Simulation summary

Crystal  Space group  Case  experimental value  Functional  Result
magnesium selenide (MgSe)  R3m  -  -  r2SCAN meta-GGA  volume 26.2 Å³ per atom
AlV5  C2/m  -  -  BEEF-vdW  calculated band gap 0.00 eV
Ca2SeF2  P-3m1  -  -  DFT (PBEsol)  mean electron effective mass 0.55 electron masses
Pd7Au3  C2/m  -  -  EAM (force field)  shear modulus (Hill average) 40.27 GPa; Young's modulus (Hill average) 112.5 GPa; Poisson's ratio (Hill average) 0.396; longitudinal speed of sound in a polycrystal 4.031 km/s; transverse speed of sound in a polycrystal 1.671 km/s; elastic Debye temperature 226.4 K
FeSn2  Fmmm  -  FeSn2 (I4/mcm): volume 18.97 Å³/atom (diffraction)  DFT (PBEsol)  volume 18.1 Å³ per atom
Cd6S2SeTe3  P3m1  -2.4% biaxial strain in the (10-10) plane, other dimensions held  -  r2SCAN meta-GGA  energy relative to the unstrained cell 13.56 meV/atom; mean in-plane stress, positive in tension -2.836 GPa
CO2  Pbcn  -  CO2 (Pa-3): volume 14.82 Å³/atom (150 K, diffraction)  r2SCAN+D3(BJ)-ATM  volume 14.4 Å³ per atom
orthorhombic cadmium diphosphide  -  -  volume 23.07 Å³/atom (diffraction)  DFT (PBEsol)  volume 22.9 Å³ per atom